[r2SCAN+rVV10] OsCl4 (osmium chloride) (Cmmm): atomic volume = 23.2 A^3/atom
[rSCAN] CdMnTe2 (cadmium manganese telluride) (R3m) (remark: not the ground state): atomic volume = 33.7 A^3/atom
[DFT (PBEsol)] Pd-Au-Sn compound PdAu3Sn6 (P3m1): atomic volume = 23.1 A^3/atom
[r2SCAN meta-GGA] Ba3SrNb2O9 (barium strontium niobium oxide) (P-3m1): atomic volume = 15.7 A^3/atom; vs expt.: Ba3SrNb2O9 (P63/mmc): volume = 16.33 Å³/atom (diffraction)
[HSE06 hybrid DFT] TaWNb2Si4P4 (I4mm): atomic volume = 14.7 A^3/atom
[DFT (PBEsol)] WTa2VC3 (tungsten tantalum vanadium carbide) (R3m): atomic volume = 11.2 A^3/atom
[r2SCAN meta-GGA] Mn-Os compound Mn5Os (Amm2): atomic volume = 11.1 A^3/atom
[r2SCAN meta-GGA] Sn3Ge7Si2 (Cm), +2% biaxial strain in the (010) plane: atomic volume = 25.9 A^3/atom
[r2SCAN meta-GGA] Hf2NbVO8F2 (Cm), at 4 GPa: atomic volume = 13.4 A^3/atom
[r2SCAN meta-GGA] Sn2TiO4 (tin titanium oxide) (P42/mbc), +3% uniaxial strain along [110]: atomic volume = 15.7 A^3/atom
[DFT (PBEsol)] Hg3S2Te (P63mc): atomic volume = 28.4 A^3/atom
[DFT (PBEsol)] Sr2InBi5 (I4/mmm), started as Fmmm: atomic volume = 30.6 A^3/atom